We ran LDA on GaSc5N6 (space group P-3m1) and found that its a-axis lattice constant is 3.120 Å and its c is 15.12 Å.
When ZrVP (space group #62) is calculated with PBEsol, the a-axis lattice constant is 6.566 Å, the lattice parameter b is 3.485 Å, the c is 7.827 Å, the ρ is 6.420 g/cc, the mean nearest-neighbor separation is 2.497 Å and the separation of the closest pair of atoms is 2.424 Å. Experiment gives it a = 6.602, b = 3.538, c = 7.908 Å (diffraction, on the paper's own axes).
When Ni2AsSb (space group P-6m2) is calculated with PBEsol, the a-axis lattice constant is 3.762 Å and the c is 5.023 Å.
When YScIn2N4 (space group #166) is calculated with PBE, the a-axis lattice constant is 3.363 Å and the c is 31.92 Å.
When an Al-on-Ge substitution (Al_Ge) in Sn2HfGeN4 (space group #8) (site fraction 1/4) is calculated with PBE, the a-axis lattice constant is 9.497 Å, the lattice parameter b is 5.891 Å, the c is 5.320 Å, the mean dopant-site bond length (CN = 4) is 1.909 Å and the ΔV_atom/V_atom is -0.661 %.
When a Cu-on-Ni substitution (Cu_Ni) in IrNiAs (space group #129) (Cu doping level: 12.5%) is calculated with PBEsol, the a-axis lattice constant is 3.605 Å, the c is 6.108 Å, the mean dopant-site bond length (CN = 12) is 2.593 Å and the ΔV_atom/V_atom is 0.674 %.
We ran PBE+D3(BJ) on a Cl-on-Te substitution (Cl_Te) in Sb2Se2Te (space group #160) ((0001)-oriented, in-plane biaxial strain of +3%, 1 of 7 sites doped) and found that its a-axis lattice constant is 4.230 Å, its c is 27.85 Å, its mean dopant-site bond length (CN = 3) is 2.945 Å and its ΔV_atom/V_atom is -0.101 %.
When ordered Sn0.25Ge0.75O2 (space group #65) is calculated with PBE, the a-axis lattice constant is 6.419 Å, the lattice parameter b is 6.513 Å and the c is 5.999 Å.